Computed values

## Ca2O2Br2Cl in Cm
r²SCAN results
mean Cl–neighbor distance (3 nearest neighbors): 2.795 Å
mean Br–neighbor distance (3 nearest neighbors): 3.018 Å

## NbW in Fd3̄m, #227
PBEsol results
remark: without LO-TO splitting
highest Γ-point phonon frequency: 255 cm-1

## NbTiMoS₆ in P3m1, #156
rVV10 results
remark: without LO-TO splitting
highest Γ-point phonon frequency: 414 cm-1

## SrCaBr₂ in R3̄m, #166, under uniaxial strain of -1.5% in the [11̄00] direction
PET-OMat-S (machine-learned potential) results
E(ε) − E(0): 0.535 meV per atom
σ (uniaxial, tension positive): -0.261 GPa

## Ba₃Hf₂O₇ in I4/mmm, #139, (100)-plane biaxial strain: +1.5%, cell clamped out of plane
r²SCAN results
lowest q = 0 optical phonon frequency ν_opt (minus sign if imaginary): 61.16 cm-1
one-third of the trace of the high-frequency dielectric tensor: 4.130
polarization-averaged long-wavelength refractive index: 2.032

## CsIF₂ in P6₃/mmc, #194
HSE06 results
remark: without LO-TO splitting
highest Γ-point phonon frequency: 469 cm-1

## Hg2SbI2 in P-1
rVV10 results
remark: doubtful
conduction-band effective mass: 0.33 mₑ

## rock-salt MgSe, [110], [001] shear strain component = +3.6%
GW (G₀W₀@PBE) results
calculated smallest direct gap: 3.661 eV
experimental value: unstrained MgSe (zincblende, F-43m): band gap = 4.0 eV

## Nb₂Mo in P4/mmm, #123
HSE03 results
N(E) within ~0.4 eV of EF: 0.850 states/eV per atom

## HfNbTi₂C₄ in Cmmm, #65
TM results
N(E) within ~0.2 eV of EF: 0.243 states/eV per atom

## Zr₂AgAl in P4/mmm, #123, ε = +1.5% along [110], all other strain components zero
PBEsol results
remark: without LO-TO splitting
highest Γ-point phonon frequency: 295 cm-1

## CaScSeS in R3m, #160
HSE12s results
N(E) within ~0.2 eV of EF: 0.369 states/eV per atom
mean carrier speed at the Fermi energy: 5.663 10⁵ m/s

## HfTi₂Fe in Immm, #71
HSE06 results
N(E) within ~0.2 eV of EF: 0.578 states/eV per atom
mean carrier speed at the Fermi energy: 3.104 10⁵ m/s

## SnGeTe₃ in P3̄1m, #162
vdW-DF3-opt2 results
ΔHf: -0.14 eV atom⁻¹

## AlY₄Ga₃ in P4/mmm, #123
PBEsol results
C33: 91.87 GPa
C44: 60.57 GPa
Poisson's ratio (Hill): 0.281
longitudinal acoustic velocity (polycrystalline average): 4.609 km/s
transverse elastic wave velocity in the polycrystal: 2.544 km/s
Debye temperature from elastic wave velocities: 300.8 K

## Cs₂TlTaSe₄ in I4̄2m, #121
HSE06 results
calculated smallest direct gap: 3.310 eV

## SiC in Imm2, at 10 GPa
MEAM (force field) results
remark: without LO-TO splitting
highest Γ-point phonon frequency: 1271 cm-1
experimental value: SiC (3-layer polytype, F-43m) at ambient pressure: highest zone-centre phonon = 795 cm⁻¹ (Raman)

## IrAgCu₆ in P4/mmm, #123
r²SCAN results
ΔHf: 0.10 eV atom⁻¹

## CaAu2F8 in C2/m
r2SCAN+rVV10 results
ΔHf: -2.04 eV atom⁻¹

## Ba₃SrNb₂O₉ in P3̄m1, #164, under biaxial strain of -1.5% in the (101̄0) plane
HSE06 results
remark: without LO-TO splitting
highest Γ-point phonon frequency: 859 cm-1

## Ba₂Y₂AsP in Imma, #74, using the Ba₂Sc₂AsP cell parameters
PET-OMAD-S (machine-learned potential) results
remark: without LO-TO splitting
highest Γ-point phonon frequency: 248 cm-1

## InGa₅Te₃Se₃ in Cm, #8, under uniaxial strain of -2% in the [010] direction
rVV10 results
remark: without LO-TO splitting
highest Γ-point phonon frequency: 270 cm-1

## Na₃NbS₂Se₂ in Fmm2, #42
r²SCAN results
ΔHf: -1.24 eV atom⁻¹

## Ag3AuSe2 in R32
PET-OMat-S (machine-learned potential) results
atomic volume: 22.9 Å³/atom
experimental value: Ag3AuSe2 (I4132): volume = 20.62 Å³/atom (diffraction)

## Mg2ZnNi in P4/mmm
LDA results
lowest q = 0 optical phonon frequency ν_opt (minus sign if imaginary): 78.01 cm-1

## NiCu2Ag in P2/m
PET-OMat-S (machine-learned potential) results
incompressibility: 137 GPa

## W2VC3 in Cm
optPBE-vdW results
atomic volume: 10.3 Å³/atom

## Sc₂RuNi in P4/mmm, #123, at 10 gigapascals
PBEsol results
remark: doubtful
mean carrier speed at the Fermi energy: 3.996 10⁵ m/s

## LaLi₄In in Cmmm, #65
SOGGA results
atomic volume: 21.6 Å³/atom

## YGaSe₃ in R3m, #160
MACE-MPA-0+D3(BJ) (machine-learned potential) results
atomic volume: 26.3 Å³/atom

## Mg3ZnO4 in Imm2
r²SCAN results
remark: doubtful: two programs disagree under PBEsol
average κL at 300 K: 24.80 W/(m·K)
directionally averaged lattice thermal conductivity at 300 K without isotope scattering: 25.66 W/(m·K)

## HfTi₃O₈ in C222, #21
ωB97X results
calculated band gap Eg: 8.79 eV